Computed values

1. NbAgRb$_{2}$S$_{4}$ in Fddd: DFT-r2SCAN cohesive energy E$_{c}$ 4.03 eV atom⁻¹
2. Al$_{2}$CaSe$_{4}$ in I422: DD-RSH-CAM with spin-orbit coupling calculated bandgap energy 4.27 eV
3. GdBO$_{3}$ in P2$_{1}$/c: r2SCAN+rVV10 magnetic moment per atom 0.00 μB per atom [measured: GdBO3 (C2/c): saturation moment per atom 1.32 μB (powder, 2 K, magnetisation saturated in 9 T)]
4. Ag$_{2}$TiZr$_{2}$ in I4/mmm: DFT-r2SCAN calculated bandgap energy 0.00 eV
5. Na2GaSb in Fm-3m: DFT-r2SCAN average volume per atom 24.6 Å³ per atom
6. Ba2CrRuO6 in P63mc: DFT-r2SCAN formation enthalpy -2.35 eV atom⁻¹
7. BeRuSi in I4mm: DFT-PBE average volume per atom 11.3 Å³ per atom
8. Pb$_{2}$TlSm in Cmcm: DFT-r2SCAN average volume per atom 29.8 Å³ per atom